DFT results

## ordered Ga$_{0.75}$In$_{0.25}$N (space group R3m)
revPBE0 results
theoretical band-gap energy: 2.43 eV
measured: Ga0.75In0.25N (alloy, P63mc): band gap 2.55 eV (film, 105 nm, 295 K, optical transmission)

## SnPb$_3$S$_4$ (space group R$\bar{3}$m)
BEEF-vdW results
theoretical band-gap energy: 0.46 eV

## delafossite AlCuO$_2$ (space group R$\bar{3}$m)
DFT-LDA results
theoretical band-gap energy: 1.95 eV

## BiAlCa$_2$O$_6$ (space group I4/m)
GGA-PBEsol results
theoretical band-gap energy: 1.43 eV

## Ni$_2$S (space group Cmcm)
HSEsol results
theoretical band-gap energy: 0.00 eV

## LiO (space group P4$_2$/mnm)
HSE results
theoretical band-gap energy: 5.49 eV
measured: LiO (P63/mmc): optical gap 3.0 eV (powder, 295 K, UV/Vis diffuse reflectance)

## MoFe3Si2 (space group P4/mmm), +1.6% uniaxial strain along [001]
vdW-DF-C09 results
theoretical band-gap energy: 0.00 eV

## Co$_2$MnLu$_2$ (space group Immm)
HSE results
remark: doubtful: it relaxed to a cell whose proportions differ from the given one's by over 8%
theoretical band-gap energy: 0.00 eV

## As$_2$Te$_2$Se (space group Immm)
r2SCAN+SOC results
theoretical band-gap energy: 0.00 eV
measured: As2Te2Se (amorphous): optical gap 0.83 eV (298 K, photon energy where absorption coefficient is about 8 cm-1, optical transmission)

## WZ InP, (10$\bar{1}$0) in-plane biaxial strain of -3%
r2SCAN0 results
theoretical band-gap energy: 2.46 eV
measured: InP (P63mc): band gap 1.42 eV (nanostructure, 300 K, photoluminescence)

## AlMo (space group Pm$\bar{3}$m)
HSEsol results
theoretical band-gap energy: 0.00 eV

## CSe$_2$ (space group Pa$\bar{3}$)
rSCAN results
theoretical band-gap energy: 2.93 eV

## Be$_5$MgS$_2$Te$_4$ (space group P3m1)
TPSSh results
theoretical band-gap energy: 1.37 eV

## RuZrTe (space group F$\bar{4}$3m), +1.6% uniaxial strain parallel to [111]
GGA-PBEsol results
theoretical band-gap energy: 0.95 eV

## CuW$_7$ (space group C2/m)
HISS results
theoretical band-gap energy: 0.00 eV

## W$_2$ZrS$_5$Se (space group Cm), P = 4.5 GPa
TPSS results
theoretical band-gap energy: 0.00 eV

## TiTa4Mo (space group C2/m)
AM05 results
theoretical band-gap energy: 0.00 eV

## CsRbAu2Cl2F4 (space group Cm)
GGA-PBEsol results
remark: doubtful
theoretical band-gap energy: 1.27 eV

## Cu$_2$Ag$_3$V (space group P4/mmm)
DFT-LDA results
remark: not the ground state; doubtful
theoretical band-gap energy: 0.00 eV

## NbRbO$_3$ (space group R3m), using the KNbO$_3$ cell parameters
r2SCANh results
theoretical band-gap energy: 3.28 eV

## NiZrGe half-Heusler
evGW0@r2SCAN results
theoretical band-gap energy: 1.30 eV

## AgCo$_3$NbTa (space group R3m)
HSE results
theoretical band-gap energy: 0.00 eV

## F (space group I4/m), at 2 GPa
DD-PBE0 results
theoretical band-gap energy: 11.88 eV

## TlKTeSe$_4$ (space group Cm), (001) in-plane biaxial strain of +1.6%
r²SCAN results
theoretical band-gap energy: 0.98 eV

## InSc$_2$Mg (space group Fm$\bar{3}$m)
r²SCAN results
theoretical band-gap energy: 0.00 eV

## Nb11Os (space group Immm), at 3 GPa
DFT-LDA results
theoretical band-gap energy: 0.00 eV

## CaNi3Al2 (space group P6/mmm)
r2SCAN+rVV10 results
theoretical band-gap energy: 0.00 eV

## Cu$_3$PSSe$_3$ (space group Cm)
HSE results
theoretical band-gap energy: 1.47 eV

## SnPbS$_2$ (space group P6$_3$mc), using the CdSnS$_2$ cell parameters
MS2 results
theoretical band-gap energy: 0.00 eV
measured: unstrained SnPbS2 (Pnma): optical gap 1.05 eV

## Ca2CdO3 (space group Immm)
AM05+U results
theoretical band-gap energy: 0.96 eV

## Bi$_2$CaO$_6$ (space group P$\bar{3}$1m), (0001) in-plane biaxial strain of +0.5%
r2SCAN+rVV10 results
theoretical band-gap energy: 1.61 eV

## AgInTe2 (space group I-42m), -1% biaxial strain in the (110) plane
DD-r2SCANH results
theoretical band-gap energy: 1.90 eV
measured: unstrained AgInTe2 (chalcopyrite, I-42d): band gap 0.96 eV